We ran DFT (PBEsol) on Tl$_{3}$GeF$_{7}$ in No. 127 and found that its calculated smallest direct gap is 3.406 eV.

When ordered PtSSe$_{0.5}$Te$_{0.5}$ in No. 12 (-1% [010] uniaxial strain) is calculated with rev-vdW-DF2, the volume is 21 Å³/atom.

We ran DFT (PBEsol) on a 2D sheet of Bi$_{2}$SeTe$_{2}$ and found that its calculated band gap is 1.0 eV.

When cubic TiB (with the lattice vectors of TiC) is calculated with DFT (PBEsol), the mean distance to the nearest neighbour is 2.147 Å and the mean distance from the B site to its 6 nearest neighbours is 2.147 Å.

When Na$_{3}$CdNi$_{2}$F$_{9}$ in No. 123 is calculated with PBE+U, the formation energy is -2.5 eV/atom.

We ran rev-vdW-DF2 on HfMoS$_{4}$ in No. 12 and found that its density is 5.750 g/cm³, its mean distance to the nearest neighbour is 2.461 Å, its lattice constant a is 12.98 Å, its lattice constant b is 3.390 Å, its lattice constant c is 5.903 Å and its β of the conventional cell is 116.4 °.

When BaSrTi2O6 in P4/mmm (+0.8% uniaxial strain along [001]) is calculated with rigid-ion Morse (force field), the volume is 12 Å³/atom.

When ordered AlP$_{0.5}$Sb$_{0.5}$ in No. 115 (+2.4% [100] uniaxial strain, lateral dimensions fixed) is calculated with hybrid DFT (HSE06), the calculated band gap is 1.1 eV.

When Si$_{4}$GeCSn$_{2}$ in No. 8 (under biaxial strain of +0.75% in the (001) plane) is calculated with TPSS, the density of states within about 0.2 eV of the Fermi level is 0.114 states/eV per atom, the energy relative to the unstrained cell is 1.068 meV/atom and the mean in-plane stress, positive in tension is 1.086 GPa.

When Pt$_{6}$GeSi$_{2}$ in No. 157 (under biaxial strain of +2.25% in the (0001) plane, other dimensions fixed) is calculated with DFT (PBEsol), the density of states within about 0.2 eV of the Fermi level is 0.180 states/eV per atom and the mean in-plane stress, positive in tension is 8.241 GPa.

We ran mBJ on 24R-SiC in No. 160 (under biaxial strain of +2% in the (0001) plane) and found that its calculated band gap is 2.6 eV. Measurements on unstrained SiC (24R, R3m) find a band gap of 2.73 eV (indirect, exciton energy gap (exciton binding energy not added), low temperature, optical absorption and luminescence).

We ran DFT (PBE) on TlAlPAs in No. 156 and found that its formation energy is -0.1 eV/atom.

When low quartz (SiO$_{2}$) is calculated with GW (G₀W₀@PBE), the calculated band gap is 8.8 eV. As measured, it has a band gap of 9.0 eV (quartz, approximate).

When hexagonal diamond Si in No. 194 (-1% [1-100] uniaxial strain) is calculated with PW91, the volume is 20 Å³/atom. Measurements on unstrained Si (Fd-3m) find a volume of 20.02 Å³/atom (300 K, diffraction).

When TiNbO$_{4}$ in No. 119 is calculated with DFT (PBEsol), the volume is 12 Å³/atom.

We ran DFT (PBE) on a sheet of Sb3ScSe2Te4 and found that its calculated smallest direct gap is 0.973 eV.

We ran rVV10 on ordered W$_{0.5}$Mo$_{0.5}$Te$_{2}$ in No. 59 (-0.75% [001] uniaxial strain) and found that its energy relative to the unstrained cell is 0.514 meV/atom and its uniaxial stress, positive in tension is -0.835 GPa.

When ordered W$_{0.5}$Mo$_{0.5}$SeTe in No. 156 is calculated with PBE+D3(BJ), the calculated band gap is 0.6 eV.

We ran DFT (PBE) on ScTaO$_{2}$ in No. 58 and found that its density of states within about 0.2 eV of the Fermi level is 0.302 states/eV per atom.

When BiNbO$_{4}$ in No. 65 is calculated with DFT (PBE) (remark: without LO-TO splitting), the highest zone-center phonon frequency is 714 cm-1. Measurements on BiNbO4 (Pnna) find a highest zone-centre phonon of 894 cm⁻¹ (powder, Raman scattering at room temperature).

When Sc$_{2}$MgO$_{4}$ in No. 160 is calculated with hybrid DFT (HSE06), the calculated smallest direct gap is 5.059 eV.

We ran DFT (PBEsol) on HgPb2Sn in Cm and found that its volume is 27 Å³/atom.

We ran GW (G₀W₀@PBEsol) on GaAl3N4 in P3m1 (-1% biaxial strain in the (0001) plane) and found that its calculated smallest direct gap is 4.882 eV. Experiment gives GaAl3N4 (alloy, P63mc) a band gap of 5.2 eV (film, doped, 295 K, photoluminescence).

When CoCu$_{2}$Al in No. 65 is calculated with SevenNet-l3i5 (machine-learned potential), the bulk modulus is 162 GPa.

We ran WC on ordered AlP$_{0.5}$As$_{0.5}$ in No. 160 (under biaxial strain of +1.2% in the (0001) plane) and found that its energy relative to the unstrained cell is 3.228 meV/atom and its mean in-plane stress, positive in tension is 1.996 GPa.

When MgZn$_{2}$Se$_{3}$ in No. 156 is calculated with SevenNet-l3i5 (machine-learned potential), the lowest optical phonon at the zone centre (negative if imaginary) is 25.39 cm⁻¹.

We ran PET-OMat-S (machine-learned potential) on YScSb$_{4}$ in No. 38 and found that its formation energy is -0.6 eV/atom.

We ran MACE-MPA-0 (machine-learned potential) on hexagonal La$_{2}$O$_{2}$S (+2.4% [0001] uniaxial strain) and found that its volume is 20 Å³/atom. Experimentally, unstrained La2O2S (P-3m1) has a volume of 19.70 Å³/atom (diffraction).

When CuPt-ordered GaAs$_{0.5}$Sb$_{0.5}$ is calculated with DFT-LDA, the volume is 25 Å³/atom.

When Be3ZnO3Se in Pm (+1.5% uniaxial strain along [100]) is calculated with DFT (PBE) (remark: doubtful), the hole mass (harmonic mean over directions) is 0.422 m_e.

When ScGaN2 in P3m1 is calculated with DFT (PBE), the static dielectric constant is 13.

We ran DFT (PBEsol) on Ta2NbCo9 in P-3m1 (at 10 GPa) and found that its density of states within about 0.4 eV of the Fermi level is 1.022 states/eV per atom.